Computed values

At the PBE0@PBE level, monoclinic AgAsBr4 (P2/m, monoclinic) (at 1 GPa) shows a calculated smallest direct gap of 2.742 eV.

According to HSE06@PBE, trigonal CdGeSb2Se5 (P3m1, trigonal) (remark: doubtful: the step to a band edge, which was taken from another method's bands, may not hold here) has a calculated smallest direct gap of 0.513 eV.

At the HSE06@PBE level, T1-phase NaNbO3 (Cmcm, orthorhombic) (-4.5% biaxial strain in the (001) plane) shows a calculated smallest direct gap of 3.660 eV. Measurements on unstrained NaNbO3 (Pbcm) find a smallest direct gap of 4.45 eV (295 K, spectroscopic ellipsometry).

According to HSE06@PBE, rhombohedral gallium aluminum oxide (GaAlO3) (R3c, rhombohedral) (-0.8% biaxial strain in the (0001) plane) has a calculated smallest direct gap of 5.500 eV. In the lab, GaAlO3 (alloy, R-3c) shows a band gap of 6.45 eV (film, XPS energy-loss onset).

At the GGA-PBEsol level, cubic gallium phosphide (GaP) (F-43m, cubic) (on the lattice of GaAs) shows a calculated smallest direct gap of 0.488 eV. Experimentally, unstrained GaP (F-43m) has a smallest direct gap of 2.8 eV.

According to r2SCAN0, aktashite (Cu6Hg3As4S12) (-1.5% uniaxial strain along [0001]) has a calculated smallest direct gap of 2.191 eV.

According to r²SCAN, tetragonal silver gallium aluminum sulfide (Ag2GaAlS4) (I-4, tetragonal) (+0.8% biaxial strain in the (001) plane) has a calculated smallest direct gap of 1.968 eV.

At the r2SCAN+D3(BJ)-ATM level, WSiGe (P3212) (+1.5% uniaxial strain along [0001]) (remark: doubtful: the gap is so narrow that the bands may be crossed or inverted) shows a calculated smallest direct gap of 0.584 eV.

According to HSE06@PBE, orthorhombic HfSiO4 (Fmmm, orthorhombic) has a calculated smallest direct gap of 5.963 eV.

According to GGA-PBEsol, monoclinic cadmium tin oxide (CdSnO3) (C2/m, monoclinic) has a calculated smallest direct gap of 0.515 eV. Experimentally, CdSnO3 (Pnma) has a band gap of 3.0 eV (powder).

At the B3LYP level, monoclinic hafnium titanium oxide (HfTi2O6) (C2, monoclinic) shows a calculated smallest direct gap of 5.816 eV.

At the GW (G₀W₀@PBE) level, trigonal Sn2SSe3 (P3m1, trigonal) (+2% biaxial strain in the (0001) plane) shows a calculated smallest direct gap of 0.925 eV.

According to HSE03, PbSnO3 (Pm-3m) (on the lattice of PbTiO3) has a calculated smallest direct gap of 3.902 eV. Experimentally, unstrained PbSnO3 (Fd-3m) has a band gap of 2.8 eV (powder, UV-vis diffuse reflectance).

According to r²SCAN, hexagonal lanthanum silver tin sulfide (La3AgSnS7) (P63, hexagonal) has a calculated smallest direct gap of 2.437 eV.

According to GGA-PBEsol, tetragonal sodium lanthanum hafnium oxide (NaLaHf2O6) (I-42m, tetragonal) (at 4 GPa) has a calculated smallest direct gap of 4.112 eV.

At the GLLB-SC level, double perovskite Cs2NaBiI6 (+0.75% biaxial strain in the (111) plane) shows a calculated smallest direct gap of 4.234 eV.

According to HSE06@PBE, monoclinic Ga2PAs (Cm, monoclinic) (+0.8% uniaxial strain along [001]) has a calculated smallest direct gap of 1.705 eV. As measured, GaP0.5As0.5 (alloy, F-43m) has a smallest direct gap of 2.04 eV (polycrystal, 1e+17 carriers per cm³, 300 K, electroreflectance).

At the GW (G₀W₀@PBE) level, MoSeTe (R3m) (+4.5% shear strain between [1-100] and [11-20]) shows a calculated smallest direct gap of 1.561 eV.

At the r2SCAN0 level, trigonal magnesium mercury zinc oxide (MgHgZn2O4) (P3m1, trigonal) (+2.25% shear strain between [0001] and [1-100]) shows a calculated smallest direct gap of 1.833 eV.

According to PW91, orthorhombic Al3GaSb2As2 (Fmm2, orthorhombic) (-0.8% biaxial strain in the (001) plane) has a calculated smallest direct gap of 0.504 eV.

At the HSE06@PBE level, hexagonal La2O2S (-2.4% uniaxial strain along [0001]) shows a calculated smallest direct gap of 5.002 eV.

At the LDA level, hexagonal WSeS (P-6m2, hexagonal) (+1.2% biaxial strain in the (0001) plane) shows a calculated smallest direct gap of 1.396 eV. In the lab, WSeS (alloy, P63/mmc) shows an optical gap of 1.77 eV (1 layer, micro-photoluminescence peak).

At the GW (G₀W₀@PBE) level, trigonal Ge3Si5 (P3m1, trigonal) (-1% biaxial strain in the (0001) plane) shows a calculated smallest direct gap of 1.351 eV.

According to HSE03, 2H-CuGaO2 (P63/mmc) has a calculated smallest direct gap of 3.519 eV. In experiments on CuGaO2 (Pna21), the band gap is 1.47 eV (powder, diffuse reflectance absorption edge).

At the PBE+D3(BJ) level, monoclinic InP3O9 (Cc, monoclinic) (+0.8% biaxial strain in the (001) plane) shows a calculated smallest direct gap of 4.224 eV.

According to HSE, monoclinic Ru4GeSi3 (P21, monoclinic) (on the lattice of Co4GeSi3) has a calculated smallest direct gap of 0.662 eV.

At the PBE0@PBE level, rhombohedral indium aluminum oxide (InAlO3) (R3c, rhombohedral) (+1% biaxial strain in the (0001) plane) shows a calculated smallest direct gap of 4.419 eV.

According to GW (G₀W₀@PBEsol), trigonal scandium gallium aluminum nitride (ScGaAl2N4) (P3m1, trigonal) has a calculated smallest direct gap of 4.471 eV.

At the WC level, a 2D sheet of WMoS3Te shows a calculated smallest direct gap of 1.574 eV.

According to vdW-DF-cx, YLuO3 (I4/mcm) (on the lattice of LaLuO3) has a calculated smallest direct gap of 2.062 eV.

At the PBE+D3(BJ) level, orthorhombic CO2 (Ima2, orthorhombic) (-1% biaxial strain in the (010) plane) shows a calculated smallest direct gap of 7.143 eV.

At the HSE03 level, cubic SiC7 (P-43m, cubic) shows a calculated smallest direct gap of 3.756 eV.